According to PET-MAD-S 1.6+D3(BJ) (machine-learned potential), NaLi2LaP2 (P-3m1) has an E_form of -1.13 eV/atom. At the GGA-PBEsol level, rhombohedral AgCu3Ni2Sn2 (R-3m) shows an E_form of -0.05 eV/atom. According to r²SCAN, La2Sb (P4/nmm) has an E_form of -1.04 eV/atom. When La2Sb (I4/mmm) is measured, the formation enthalpy is -293.8 kJ/mol, or -1.015 eV/atom (300 K, direct-reaction isoperibol calorimetry). At the PET-OMAD-S (machine-learned potential) level, monoclinic MgSn2 (C2/m) (remark: doubtful: it relaxed to a cell whose proportions differ from the given one's by over 8%) shows an E_form of -0.08 eV/atom. At the SCAN level, Hf3C (P6322) shows an E_form of -0.48 eV/atom. According to SCAN, Cu4Sn (P4/nbm) (remark: doubtful: it includes the strain energy of another functional's geometry) has an E_form of 0.14 eV/atom. According to LDA, SC16 GaAs (Pa-3) (remark: doubtful: it includes the strain energy of another functional's geometry) has an E_form of -0.19 eV/atom. When GaAs (F-43m) is measured, the formation enthalpy is -17 kcal/mol (298 K). At the r²SCAN level, NaGaO2 (I-42d) shows an E_form of -2.08 eV/atom. At the OFR2 level, Mg5Sn2 (Ibam) (remark: doubtful: it includes the strain energy of another functional's geometry) shows an E_form of -0.13 eV/atom. At the PET-OMat-S (machine-learned potential) level, monoclinic Mg2Cd4S2Te3Se (C2) shows an E_form of -0.57 eV/atom. According to PET-OMat-S (machine-learned potential), Co3Ga2SnGe (C2/c) has an E_form of -0.14 eV/atom. At the GGA-PBEsol level, Fe3SnGe (R-3m) shows an E_form of -0.12 eV/atom. At the GGA-PBEsol level, Ni3Sn-type MoRh3 shows an E_form of -0.28 eV/atom. At the PBEsol+D3(BJ) level, tetragonal MgAg2I4 (I-42m) shows an E_form of -0.85 eV/atom. At the r²SCAN level, hexagonal tungsten dinitride (WN2) (P6422) shows an E_form of -0.30 eV/atom. At the rev-vdW-DF2 level, monoclinic Ba4GeBr4 (C2/m) (remark: doubtful: it includes the strain energy of another functional's geometry) shows an E_form of -1.83 eV/atom.